formula	symmetry	case	method	remark	ω_max(Γ) [cm^-1]	observed
BaTa₂O₆	Pbam	-	r2SCAN meta-GGA	doubtful: two programs disagree under PBEsol; without LO-TO splitting	839	-
MgScPtRh	F-43m	-	DFT (PBEsol)	without LO-TO splitting	303	-
zircon-type ScVO₄	I4₁/amd	at 6 GPa	DFT (PBEsol)	without LO-TO splitting	956	ScVO4 (I41/amd) at ambient pressure: highest zone-centre phonon 914.2 cm⁻¹ (powder, Raman)
LuYTa2O8	P2	on the lattice of LaYTa2O8	r2SCAN meta-GGA	without LO-TO splitting	781	-
TaPt₂S₂Se₄	P3m1	-	r2SCAN+rVV10	without LO-TO splitting	337	-
BaAg₅	F-43m	-	HISS	without LO-TO splitting	180	-
Ti₃MoRu₂	Cmmm	-	HSE06 hybrid DFT	without LO-TO splitting	296	-
CaMg₂P₂	P-3m1	-	PET-OMat-S (machine-learned potential)	without LO-TO splitting	317	-